{"formula": "cubic LiScPtSn", "sg": "F-43m", "case": "+2% equibiaxial strain in (001)", "xc": "PBEsol on HSE06 bands + SOC", "directionally averaged electron mobility at 300 K [cm²/Vs]": 26.15, "average in-plane electron mobility at 300 K (strain plane) [cm²/Vs]": 33.30, "electron drift mobility at 300 K, perpendicular to the strain plane [cm²/Vs]": 11.85, "orientation-averaged mobility of holes at 300 K [cm²/Vs]": 159.8, "hole mobility at 300 K averaged over directions in the strained plane [cm²/Vs]": 158.6, "hole drift mobility perpendicular to the plane of strain (T = 300 K) [cm²/Vs]": 162.3}
{"formula": "Mg3CdO4", "sg": "R-3m", "xc": "PBEsol on HSE06 bands + SOC", "directionally averaged electron mobility at 300 K [cm²/Vs]": 161.1, "in-plane (basal) electron mobility at 300 K [cm²/Vs]": 156.7, "c-axis electron mobility μn (300 K) [cm²/Vs]": 169.8}
{"formula": "trigonal Ga2PAs", "sg": "P3m1", "case": "+0.5% equibiaxial strain in (0001)", "xc": "PBEsol on HSE06 bands + SOC", "directionally averaged electron mobility at 300 K [cm²/Vs]": 1263, "average in-plane electron mobility at 300 K (strain plane) [cm²/Vs]": 1715, "electron drift mobility at 300 K, perpendicular to the strain plane [cm²/Vs]": 357.4, "orientation-averaged mobility of holes at 300 K [cm²/Vs]": 504.4, "hole mobility at 300 K averaged over directions in the strained plane [cm²/Vs]": 653.4, "hole drift mobility perpendicular to the plane of strain (T = 300 K) [cm²/Vs]": 206.5, "lab value": "GaP0.5As0.5 (alloy, F-43m): electron mobility 250 cm²/(V s) (single crystal, film, 1.5e+17 carriers per cm³, 300 K, epitaxial, n-type, Se, Te or Sn doped)"}
{"formula": "GaAlNP", "sg": "Pmc21", "case": "at 6 GPa", "xc": "PBEsol on HSE06 bands + SOC", "directionally averaged electron mobility at 300 K [cm²/Vs]": 731.2, "orientation-averaged mobility of holes at 300 K [cm²/Vs]": 105.7}
{"formula": "tetragonal LiCaSb", "sg": "P4/nmm", "xc": "PBEsol on HSE06 bands + SOC", "directionally averaged electron mobility at 300 K [cm²/Vs]": 59.66, "in-plane (basal) electron mobility at 300 K [cm²/Vs]": 75.95, "c-axis electron mobility μn (300 K) [cm²/Vs]": 27.09, "orientation-averaged mobility of holes at 300 K [cm²/Vs]": 148.4, "basal-plane hole mobility at 300 K [cm²/Vs]": 193.1, "out-of-plane (c-axis) hole mobility at 300 K [cm²/Vs]": 59.02}
{"formula": "trigonal MgPbSe2", "sg": "P-3m1", "xc": "PBEsol on HSE06 bands + SOC", "directionally averaged electron mobility at 300 K [cm²/Vs]": 60.49, "in-plane (basal) electron mobility at 300 K [cm²/Vs]": 41.78, "c-axis electron mobility μn (300 K) [cm²/Vs]": 97.90, "orientation-averaged mobility of holes at 300 K [cm²/Vs]": 128.3, "basal-plane hole mobility at 300 K [cm²/Vs]": 94.84, "out-of-plane (c-axis) hole mobility at 300 K [cm²/Vs]": 195.2}
{"formula": "monoclinic InAl3N4", "sg": "Pm", "xc": "PBEsol on HSE06 bands + SOC", "directionally averaged electron mobility at 300 K [cm²/Vs]": 659.5, "average in-plane electron mobility at 300 K (strain plane) [cm²/Vs]": 635.3, "electron drift mobility at 300 K, perpendicular to the strain plane [cm²/Vs]": 708.0, "orientation-averaged mobility of holes at 300 K [cm²/Vs]": 44.71, "hole mobility at 300 K averaged over directions in the strained plane [cm²/Vs]": 15.87, "hole drift mobility perpendicular to the plane of strain (T = 300 K) [cm²/Vs]": 102.4}
{"formula": "monoclinic AlB3N4", "sg": "Cm", "case": "+1.6% [100] uniaxial strain", "xc": "PBEsol on HSE06 bands + SOC", "remark": "doubtful", "directionally averaged electron mobility at 300 K [cm²/Vs]": 53.60, "mean transverse electron mobility (⊥ to the loading axis, 300 K) [cm²/Vs]": 49.25}
{"formula": "orthorhombic SnGeO4", "sg": "Cmmm", "case": "+1.5% equibiaxial strain in (001)", "xc": "PBEsol on HSE06 bands + SOC", "directionally averaged electron mobility at 300 K [cm²/Vs]": 415.3, "average in-plane electron mobility at 300 K (strain plane) [cm²/Vs]": 368.9, "electron drift mobility at 300 K, perpendicular to the strain plane [cm²/Vs]": 508.1}
{"formula": "alpha-NaFeO2-type SrHfN2", "case": "-1% equibiaxial strain in (0001)", "xc": "PBEsol on HSE06 bands + SOC", "directionally averaged electron mobility at 300 K [cm²/Vs]": 364.9, "average in-plane electron mobility at 300 K (strain plane) [cm²/Vs]": 368.6, "electron drift mobility at 300 K, perpendicular to the strain plane [cm²/Vs]": 357.4, "orientation-averaged mobility of holes at 300 K [cm²/Vs]": 169.4, "hole mobility at 300 K averaged over directions in the strained plane [cm²/Vs]": 209.7, "hole drift mobility perpendicular to the plane of strain (T = 300 K) [cm²/Vs]": 88.85}
{"formula": "tetragonal magnesium boron nitride (Mg3BN3)", "sg": "P4/mmm", "case": "-0.8% equibiaxial strain in (001)", "xc": "PBEsol on HSE06 bands + SOC", "directionally averaged electron mobility at 300 K [cm²/Vs]": 186.3, "average in-plane electron mobility at 300 K (strain plane) [cm²/Vs]": 225.6, "electron drift mobility at 300 K, perpendicular to the strain plane [cm²/Vs]": 107.8}
{"formula": "orthorhombic SiGe", "sg": "Imm2", "case": "under an applied pressure of 2 GPa", "xc": "PBEsol on HSE06 bands + SOC", "remark": "doubtful", "directionally averaged electron mobility at 300 K [cm²/Vs]": 4663, "orientation-averaged mobility of holes at 300 K [cm²/Vs]": 1798}
{"formula": "tetragonal GaAlN2", "sg": "P4/mmm", "case": "+1% equibiaxial strain in (100)", "xc": "PBEsol on HSE06 bands + SOC", "directionally averaged electron mobility at 300 K [cm²/Vs]": 959.0, "average in-plane electron mobility at 300 K (strain plane) [cm²/Vs]": 996.8, "electron drift mobility at 300 K, perpendicular to the strain plane [cm²/Vs]": 883.3, "lab value": "Al0.5Ga0.5N (alloy, P63mc): electron mobility 33.6 cm²/(V s) (film, doped, 1.4e+18 carriers per cm³, 295 K, Hall mobility, van der Pauw Hall effect)"}
{"formula": "tetragonal aluminium phosphide (AlP)", "sg": "P4_2/mnm", "case": "+0.5% equibiaxial strain in (100)", "xc": "PBEsol on HSE06 bands + SOC", "directionally averaged electron mobility at 300 K [cm²/Vs]": 328.6, "average in-plane electron mobility at 300 K (strain plane) [cm²/Vs]": 389.9, "electron drift mobility at 300 K, perpendicular to the strain plane [cm²/Vs]": 205.9, "orientation-averaged mobility of holes at 300 K [cm²/Vs]": 119.1, "hole mobility at 300 K averaged over directions in the strained plane [cm²/Vs]": 109.3, "hole drift mobility perpendicular to the plane of strain (T = 300 K) [cm²/Vs]": 138.7, "lab value": "unstrained AlP (F-43m): electron mobility 80 cm²/(V s) (295 K, Hall mobility)"}
{"formula": "cubic LiTaPtHg", "sg": "F-43m", "xc": "PBEsol on HSE06 bands + SOC", "directionally averaged electron mobility at 300 K [cm²/Vs]": 20.61, "orientation-averaged mobility of holes at 300 K [cm²/Vs]": 136.0}
{"formula": "trigonal boron monoselenide (BSe)", "sg": "P-3m1", "xc": "PBEsol on HSE06 bands + SOC", "directionally averaged electron mobility at 300 K [cm²/Vs]": 430.9, "in-plane (basal) electron mobility at 300 K [cm²/Vs]": 466.2, "c-axis electron mobility μn (300 K) [cm²/Vs]": 360.4}
{"formula": "defect chalcopyrite HgGa2S4", "sg": "I-4", "xc": "PBEsol on HSE06 bands + SOC", "directionally averaged electron mobility at 300 K [cm²/Vs]": 214.4, "in-plane (basal) electron mobility at 300 K [cm²/Vs]": 228.8, "c-axis electron mobility μn (300 K) [cm²/Vs]": 185.7, "orientation-averaged mobility of holes at 300 K [cm²/Vs]": 10.98, "basal-plane hole mobility at 300 K [cm²/Vs]": 11.01, "out-of-plane (c-axis) hole mobility at 300 K [cm²/Vs]": 10.93}
{"formula": "monoclinic YWN3", "sg": "Pm", "case": "+1.2% equibiaxial strain in (001)", "xc": "PBEsol on HSE06 bands + SOC", "directionally averaged electron mobility at 300 K [cm²/Vs]": 86.98, "average in-plane electron mobility at 300 K (strain plane) [cm²/Vs]": 115.2, "electron drift mobility at 300 K, perpendicular to the strain plane [cm²/Vs]": 30.49, "orientation-averaged mobility of holes at 300 K [cm²/Vs]": 61.66, "hole mobility at 300 K averaged over directions in the strained plane [cm²/Vs]": 78.84, "hole drift mobility perpendicular to the plane of strain (T = 300 K) [cm²/Vs]": 27.31}
{"formula": "trigonal NaInS2", "sg": "P-3m1", "xc": "PBEsol on HSE06 bands + SOC", "directionally averaged electron mobility at 300 K [cm²/Vs]": 108.4, "in-plane (basal) electron mobility at 300 K [cm²/Vs]": 120.0, "c-axis electron mobility μn (300 K) [cm²/Vs]": 85.33}
{"formula": "tetragonal Zn3WN4", "sg": "I-42m", "case": "-1% equibiaxial strain in (100)", "xc": "PBEsol on HSE06 bands + SOC", "directionally averaged electron mobility at 300 K [cm²/Vs]": 71.12, "average in-plane electron mobility at 300 K (strain plane) [cm²/Vs]": 56.79, "electron drift mobility at 300 K, perpendicular to the strain plane [cm²/Vs]": 99.80, "orientation-averaged mobility of holes at 300 K [cm²/Vs]": 49.47, "hole mobility at 300 K averaged over directions in the strained plane [cm²/Vs]": 52.75, "hole drift mobility perpendicular to the plane of strain (T = 300 K) [cm²/Vs]": 42.92}
{"formula": "Sc2InAlN4", "sg": "Cmmm", "case": "-2% biaxial strain in the (100) plane", "xc": "PBEsol on HSE06 bands + SOC", "directionally averaged electron mobility at 300 K [cm²/Vs]": 327.0, "electron drift mobility at 300 K, perpendicular to the strain plane [cm²/Vs]": 477.1, "orientation-averaged mobility of holes at 300 K [cm²/Vs]": 301.3, "hole mobility at 300 K averaged over directions in the strained plane [cm²/Vs]": 335.2, "hole drift mobility perpendicular to the plane of strain (T = 300 K) [cm²/Vs]": 233.6}
{"formula": "tetragonal Rb2Li2SeTe", "sg": "P4mm", "xc": "PBEsol on HSE06 bands + SOC", "directionally averaged electron mobility at 300 K [cm²/Vs]": 83.59, "in-plane (basal) electron mobility at 300 K [cm²/Vs]": 82.26, "c-axis electron mobility μn (300 K) [cm²/Vs]": 86.25}
{"formula": "rocksaline MgMoN2", "xc": "PBEsol on HSE06 bands + SOC", "directionally averaged electron mobility at 300 K [cm²/Vs]": 157.5, "in-plane (basal) electron mobility at 300 K [cm²/Vs]": 236.2, "c-axis electron mobility μn (300 K) [cm²/Vs]": 0.005, "orientation-averaged mobility of holes at 300 K [cm²/Vs]": 516.8, "basal-plane hole mobility at 300 K [cm²/Vs]": 651.1, "out-of-plane (c-axis) hole mobility at 300 K [cm²/Vs]": 248.0}
{"formula": "calcium acetylide-III", "sg": "C2/m", "xc": "PBEsol on HSE06 bands + SOC", "directionally averaged electron mobility at 300 K [cm²/Vs]": 48.48}